Computed values

Within DFT (PBEsol), RuIrO4 (Cmmm) (under -1.5% of biaxial strain in the (100) plane ({110} on the underlying tetragonal axes)) is found to have a lattice constant a of 6.232 Å, a lattice constant b of 6.381 Å and a lattice constant c of 3.087 Å.
monoclinic Ge2TeSe (Pm) was studied in DFT-LDA, where its bulk modulus equals 47 GPa. Experimentally, Ge2TeSe (alloy, R3m) has a bulk modulus of 43 GPa (synchrotron powder XRD in a diamond anvil cell).
Within DFT-LDA, Bi substituting for Se in Ga2TeSe (R3m) (under -1.2% of biaxial strain in the (0001) plane (on the ordered crystal's own axes), 1 in 7) (remark: doubtful: it includes the strain energy of another functional's geometry) is found to have a substitution energy of 1.35 eV.
Within r2SCAN meta-GGA, triclinic magnesium titanate (P-1) is found to have a calculated widest gap near the Fermi level of 3.963 eV and a calculated gap between filled and empty levels of 3.963 eV. In the lab, MgTiO3 (geikielite, R-3) shows a band gap of 3.7 eV.